Calculated properties

Compound	Space group	Case	Theory	Cell volume per atom [Å^3/atom]	measured
monoclinic YAl3O6	C2/m	(001)-plane biaxial strain: +0.75%	MACE-MPA-0 (machine-learned potential)	11.8	-
trigonal Y2InN3	P-3m1	-	PET-OMat-S+D3(BJ) (machine-learned potential)	13.8	-
FePt	R-3m	-	DFT (r2SCAN)	14.0	FePt (P4/mmm): volume 13.80 Å³/atom (diffraction)
monoclinic Ge7Si9	Pm	-	DFT (PBEsol)	21.3	-
tetragonal PbCaW2S6	P4/mmm	-	DFT (PBEsol)	20.6	-
trigonal Zn2STe	P3m1	-	PET-MAD-S 1.6+D3(BJ) (machine-learned potential)	23.5	-
tetragonal MgY2Ge2	P4/mbm	(100)-plane biaxial strain: +3%	SevenNet-0 (machine-learned potential)	23.3	-
collinsite (Ca2MgH4P2O10)	-	(001)-plane biaxial strain: -1%	DFT (PBEsol)	9.6	unstrained Ca2MgH4P2O10 (P-1): volume 9.77 Å³/atom (diffraction)
tetragonal CdHgTe2	P-4m2	-	DFT (PBE)	36.3	-
B3 AlSb	-	-	PET-OMat-S (machine-learned potential)	30.2	volume 28.86 Å³/atom (diffraction)
orthorhombic Re3Rh5	Pmm2	-	DFT (LDA)	13.7	-
tetragonal ZrSiO4	P-4m2	-	MACE-MPA-0 (machine-learned potential)	10.6	ZrSiO4 (I41/amd): volume 10.93 Å³/atom (diffraction)